Computed values

According to r2SCAN, zircon-type VHoO4 has a heat of formation of -3.32 eV/atom.
According to r2SCAN, tetragonal K4Cd6As5 (potassium cadmium arsenide) in I4/mmm has a heat of formation of -0.43 eV/atom.
According to r²SCAN+rVV10, monoclinic Sr3As10P4 in P21/c has a heat of formation of -0.50 eV/atom.
At the r2SCAN level, rhombohedral Sr3LuAlO6 (strontium lutetium aluminum oxide) in R-3c shows a heat of formation of -3.28 eV/atom.
According to r2SCAN, cubic SiB4P3 in P-43m has a heat of formation of -0.24 eV/atom.
According to r²SCAN+rVV10, rhombohedral TlIO3 in R3m has a heat of formation of -0.60 eV/atom. Measurements on TlIO3 (R3m) find a formation enthalpy of -267.4 kJ/mol, or -0.5542 eV/atom (298.15 K, evaluated thermochemical data).
According to PBE, tetragonal Na-Zr-In compound NaZrIn2 in P4/mmm has a heat of formation of -0.17 eV/atom.
According to HSE06+D3, Al(NH3)2Br3 in C2/m has a heat of formation of -0.80 eV/atom.
At the r2SCAN level, hexagonal Pa-Pt compound PaPt3 in P63/mmc shows a heat of formation of -1.09 eV/atom.
At the r²SCAN+rVV10 level, orthorhombic SbOF3 in Cmc21 shows a heat of formation of -2.17 eV/atom.
At the r2SCAN level, monoclinic SbS3F5 in C2 shows a heat of formation of -1.56 eV/atom.
At the r2SCAN level, N-Nb2O5 in C2/m shows a heat of formation of -2.88 eV/atom. As measured, Nb2O5 (phase not stated) has a formation enthalpy of -1900 kJ/mol, or -2.8 eV/atom (298 K).
According to r2SCAN, tetragonal CaTcH8 (calcium technetium hydride) in I4mm has a heat of formation of -0.16 eV/atom.
According to r²SCAN+rVV10, cubic NbCeSrKO6 in F-43m has a heat of formation of -3.12 eV/atom.
According to r2SCAN, trigonal Mg-Ni-Pt-Sn compound Mg3NiPt2Sn3 in P3m1 has a heat of formation of -0.57 eV/atom.
At the r2SCAN level, tetragonal W-Re-Al compound WReAl in P4/mmm shows a heat of formation of -0.26 eV/atom.
According to r2SCAN, trigonal AlScCO in P3m1 has a heat of formation of -1.92 eV/atom.
At the r2SCAN level, rhombohedral In2GeP2 in R3m shows a heat of formation of -0.28 eV/atom.
At the r2SCAN level, orthorhombic ScY2B2N3 in Cmmm shows a heat of formation of -1.58 eV/atom.
At the r2SCAN level, cubic Ca-Y-Hg compound CaYHg2 in Fm-3m shows a heat of formation of -0.61 eV/atom.
At the optB86b-vdW level, orthorhombic SnBrF in Cmcm shows a heat of formation of -1.56 eV/atom.
According to r2SCAN, orthorhombic MgBeB4 (magnesium beryllium boride) in Cmmm has a heat of formation of -0.08 eV/atom.
According to r²SCAN+rVV10, K2PdSe2 in Immm has a heat of formation of -1.05 eV/atom.
According to r²SCAN+rVV10, tetragonal Hg3I2Br in I4/mmm has a heat of formation of -0.35 eV/atom.
At the r2SCAN level, rhombohedral Ca2Na2NF3 in R-3m shows a heat of formation of -2.59 eV/atom.
According to r2SCAN, orthorhombic Ca2TiO4 (calcium titanium oxide) in Pmc21 has a heat of formation of -3.34 eV/atom.
At the r2SCAN level, Pt3Sb in I4/mmm shows a heat of formation of -0.19 eV/atom.
At the r²SCAN+rVV10 level, monoclinic NbO2Cl in P21/m shows a heat of formation of -2.52 eV/atom.
According to r2SCAN, tetragonal Ta2Be2Ge (tantalum beryllium germanide) in P4/mbm (non-spin-polarized) has a heat of formation of -0.19 eV/atom.
At the r²SCAN+rVV10 level, tetragonal CrSCl in I41md shows a heat of formation of -1.28 eV/atom.
According to r²SCAN+rVV10, rhombohedral La2RuI (lanthanum ruthenium iodide) in R-3m has a heat of formation of -0.86 eV/atom.
According to r²SCAN+rVV10, orthorhombic Th2NaSe4S2 in Immm has a heat of formation of -1.72 eV/atom.